Calculated properties

formula & symmetry & case & theory & remark & result & experimental value \\
\hline
vacancy-ordered double perovskite Cs$_{2}$SnCl$_{6}$ & - & - & r²SCAN0 & - & computed direct gap E$_{g}$,dir 5.081 eV & band gap = 3.9 eV (vacancy-ordered double perovskite) \\
SnScSbTe$_{4}$ & - & 2D sheet & BLYP & - & hole effective mass (harmonic mean over directions) 0.346 mₑ & - \\
wurtzite BN & - & - & GW (G0W0@PBEsol) & - & computed energy gap 6.74 eV & BN (hexagonal, P63/mmc): band gap = 6.4 eV (approximate) \\
InAlP$_{2}$ & P$\bar{4}$m2, #115 & ε_[001] = +2%, uniaxial & GW (G0W0@PBEsol) & - & computed energy gap 2.09 eV & Al0.5In0.5P (alloy, F-43m): smallest direct gap = 2.61 eV (film, 6e+17 carriers per cm³, p-type cladding layer in laser structure, photoreflectance) \\
PtNi$_{3}$ & Pm$\bar{3}$m, #221 & in the unit cell of MnNi$_{3}$ & PBEsol & - & elastic constant C$_{44}$ 191.3 GPa; largest atomic spin magnetic moment 0.567 μB & - \\
MnB$_{2}$VO$_{6}$ & R$\bar{3}$, #148 & +1.12% shear deformation between [11$\bar{2}$0] and [1$\bar{1}$00] & MACE-MPA-0 (machine-learned potential) & - & E$_{strained}$ − E$_{unstrained}$ 0.303 meV per atom; shear stress 0.887 GPa & - \\
zincite (ZnO) & - & - & PBE & - & atomic volume 12.5 Å³ per atom & volume = 11.90 Å³/atom (293 K, diffraction) \\
Pb3Ge2Sn & P3m1 & - & PET-MAD-S 1.6 (machine-learned potential) & - & bulk modulus 42 GPa & - \\
Ti$_{4}$Al$_{2}$CN & P$\bar{3}$m1, #164 & 10 GPa & r²SCAN+rVV10 & - & computed energy gap 0.00 eV & - \\
KNaGa2Te4 & I422 & - & r²SCAN & - & frequency of the lowest Γ-point optical mode (negative values denote imaginary frequencies) 34.92 cm⁻¹ & - \\
AuSbS$_{2}$ & R3m, #160 & - & HSE06 & - & computed direct gap E$_{g}$,dir 1.100 eV & - \\
AlAsNP & P3m1, #156 & - & r²SCAN+rVV10 & doubtful & hole effective mass (harmonic mean over directions) 0.658 mₑ & - \\
SnSi4C5 & I-4 & - & r²SCAN & - & static dielectric constant 10.7 & - \\
SbVTe$_{4}$ & - & 2D sheet, uniaxial strain ε$_{yy}$ = +1.5%, y in-plane and ⊥ shortest lattice vector & PBE & - & net spin moment 0.17 μ_B/atom & - \\
β′-NbRu & - & ε_[110] = +1.2%, uniaxial & r²SCAN & - & computed energy gap 0.00 eV & - \\
MnS & P4/nmm, #129 & 2 GPa & PBE & - & net spin moment 0.63 μ_B/atom & - \\
fluorite-type CoSi$_{2}$ & - & - & GFN1-xTB (tight binding) & - & frequency of the lowest Γ-point optical mode (negative values denote imaginary frequencies) 308.3 cm⁻¹ & - \\
Zn4GeSiO8 & I-4 & - & PBE+D3 & - & computed direct gap E$_{g}$,dir 2.292 eV & - \\
chalcopyrite AgGaSe2 & I-42d & - & HSE06 & - & computed direct gap E$_{g}$,dir 1.231 eV & band gap = 1.7 eV (optical absorption edge) \\
Mo$_{2}$WSe$_{9}$ & P$\bar{3}$m1, #164 & - & r²SCAN & - & average DOS within approximately ±0.4 eV of the Fermi level 0.763 states/eV per atom & - \\
VPtSe4 & P2/m & - & revTPSS & - & net spin moment 0.21 μ_B/atom & - \\
Co$_{6}$PtNi & P$\bar{6}$m2, #187 & - & LDA & - & average DOS within approximately ±0.2 eV of the Fermi level 0.733 states/eV per atom; spin polarization near E$_{F}$ -52.44 %; largest atomic spin magnetic moment 1.684 μB & - \\
Ti$_{2}$NbVSi$_{4}$ & Pmmm, #47 & biaxial ε$_{∥}$ = +1.5%, (001) plane & PBE & - & unit-cell parameter a 3.566 angstrom; lattice parameter b 4.464 angstrom; c-axis lattice parameter 7.420 angstrom; density 4.947 g/cc; average nearest-neighbour interatomic distance 2.554 angstrom; d$_{min}$(Si–first shell) 2.517 angstrom & - \\
α-Fe2O3 & R-3c & - & LAK & - & net spin moment 0.00 μ_B/atom & saturation moment per atom = 0.002 μB (α (hematite), in a saturating field, along perpendicular to [111], weak ferromagnetic moment of canted antiferromagnet) \\
BiRuFe$_{2}$O$_{6}$ & R3, #146 & - & PBEsol & not the ground state; doubtful: the run may have ended in a false, metastable or unconverged electronic or spin state & formation enthalpy -1.08 eV atom⁻¹ & - \\
ferroelectric LiTaO$_{3}$ & - & +1.5% axial strain along [11$\bar{2}$0] at fixed cross-section & r²SCAN & doubtful & hole effective mass (harmonic mean over directions) 2.140 mₑ & - \\
Re$_{3}$SSe$_{4}$Te & Cm, #8 & - & PET-OMAD-S (machine-learned potential) & doubtful: it includes the strain energy of another functional's geometry & formation enthalpy -0.14 eV atom⁻¹ & - \\
GeSi$_{2}$O$_{6}$ & C2, #5 & - & HSE06 & - & computed energy gap 6.80 eV & - \\
CdCl2-type CoCl$_{2}$ & R$\bar{3}$m, #166 & ε_[11$\bar{2}$0] = +1.6%, uniaxial & PBE+rVV10L & - & largest atomic spin magnetic moment 2.524 μB & unstrained CoCl2 (rhombohedral, R-3m): ordered moment = 3.1 μB (for Co, neutron diffraction) \\
Ce$_{2}$ZnZrO$_{6}$ & Fm$\bar{3}$m, #225 & - & SevenNet-0 (machine-learned potential) & - & atomic volume 13.5 Å³ per atom & - \\
alpha-MoO$_{3}$ & - & - & HSE06@PBE & - & computed direct gap E$_{g}$,dir 4.331 eV & MoO3 (orthorhombic alpha-MoO3, Pnma): smallest direct gap = 3.2 eV (nanostructure, diffuse reflectance spectroscopy) \\
Ni$_{3}$Ag$_{3}$Al$_{2}$ & Pmm2, #25 & biaxial ε$_{∥}$ = +2%, (001) plane & PET-OMat-S (machine-learned potential) & - & atomic volume 14.4 Å³ per atom & - \\